Computed values

We ran GGA-PBEsol on HfZr2CN2 (P3m1) and found that its density of states within about 0.4 eV of the Fermi level is 0.297 states/eV per atom.
When MgCdZn2S4 (P3m1) is calculated with GGA-PBE, the hole mass (harmonic mean over directions) is 0.536 m_e.
When rock-salt NaBr (Fm-3m) is calculated with GGA-PBEsol, the volume is 25.9 Å³ per atom. In the lab, it shows a volume of 26.64 Å³/atom (diffraction).
We ran PBE+D3(BJ) on a neutral W vacancy (site 1 of 4) in W4S7Se (P3m1) (48-atom cell) (remark: doubtful) and found that its net spin moment of the cell is 0.124 μB and its largest spin moment on one atom is 0.015 μB.
We ran GGA-PBEsol on the point defect Cd_Ga (site 2 of 3) in Ga3Al2Sb5 (Cm) (1 out of 9) and found that its lattice constant a is 7.546 Å, its lattice constant b is 4.363 Å, its lattice constant c is 17.86 Å, its mean distance from the doped site to its 4 nearest neighbours is 2.749 Å and its change in volume per atom is 0.856 %.
When a sheet of W2SSe3 (C2/m) (1 layer) is calculated with PET-MAD-S 1.6+D3(BJ) (machine-learned potential), the energy of formation is -0.64 eV per atom.
When the (100) face of TaNbP2 (Imm2) (film 5.0 angstroms in thickness) is calculated with GGA-PBE, the surface energy is 2.69 J/m².
When TiTa2NbO8 (C2/m) is calculated with AM05, the volume is 11.4 Å³ per atom.
When the (11-20) surface of CdZn4S4Te (R3m) (4.0 Å film) is calculated with GGA-PBE, the electron affinity is 3.38 eV.
We ran GGA-PBEsol on the (0001) face of Fe2O3 (R-3c) (film 6.6 angstroms in thickness) and found that its density of states within about 0.2 eV of the Fermi level is 0.781 states/eV per atom, its spin polarisation near the Fermi level is -92.16 % and its largest spin moment on one atom is 2.962 μB.
We ran MACE-MPA-0 (machine-learned potential) on anatase-type SnO2 and found that its elastic constant C44 is 32.20 GPa, its Poisson's ratio (Hill average) is 0.342, its longitudinal speed of sound in a polycrystal is 5.462 km/s, its transverse speed of sound in a polycrystal is 2.678 km/s and its elastic Debye temperature is 370.4 K. In experiments on SnO2 (P42/mnm), the Poisson's ratio is 0.29 (298 K), the transverse speed of sound is 3.809 km/s (single crystal, Voigt-Reuss-Hill average of ultrasonic elastic constants) and the Debye temperature is 570 K. In experiments on SnO2 (rutile, P42/mnm), the longitudinal speed of sound is 7.14 km/s (polycrystal).
When a neutral S vacancy (site 2 of 4) in TaNbW2S8 (Imm2) (24-atom cell) is calculated with PBE+D3(BJ), the mean outward shift of the defect site's first shell of neighbours is 0.131 Å and the largest shift of a host atom is 0.289 Å.
We ran GGA-PBEsol on the (11-20) surface of ThAl2 (P6/mmm) (4.4 Å film) and found that its surface energy is 1.59 J/m².
We ran WC on In substituting for Cd in hcp Cd (P63/mmc) (1 in 36) (remark: doubtful: it includes the strain energy of another functional's geometry) and found that its substitution energy is 0.31 eV.
We ran LDA on the (11-20) surface of In2GaSb3 (P3m1) (4.5 Å film) and found that its ionization potential is 4.87 eV.
We ran r²SCAN on rock-salt HfC and found that its volume is 12.4 Å³ per atom.
We ran PW91 on the (11-20) face of CdZn (P-6m2) (film 5.8 angstroms in thickness) (remark: doubtful: it includes the strain energy of another functional's geometry) and found that its surface energy is 0.36 J/m².
We ran HSEsol on the (11-20) surface of KNaI2 (R-3m) (7.1 Å film) and found that its calculated smallest direct gap is 4.175 eV.
When the point defect In_Pb in Ta6SnPb (Pm-3) (1 out of 4) is calculated with PET-MAD-S 1.6 (machine-learned potential), the substitution energy is -0.63 eV.
When the (100) face of Cr2Tl (I4/mmm) (film 6.1 angstroms in thickness) is calculated with vdW-DF-cx (remark: doubtful: it includes the strain energy of another functional's geometry), the surface energy is 1.31 J/m².
When HfV3O8 (Pmmm) is calculated with LDA, the net moment is 0.25 μB per atom.
We ran LAK on a sheet of Sb2Te3 (R-3m) (1 layer) and found that its calculated band gap is 0.93 eV. Experimentally, bulk Sb2Te3 (rhombohedral, R-3m) has a band gap of 0.3 eV.
We ran LDA on the (001) face of B1 CaSe (film 5.9 angstroms in thickness) and found that its ionization potential is 5.21 eV.
When the (100) face of FeB-type HfSi (film 3.4 angstroms in thickness) is calculated with GGA-PBEsol, the surface energy is 2.63 J/m².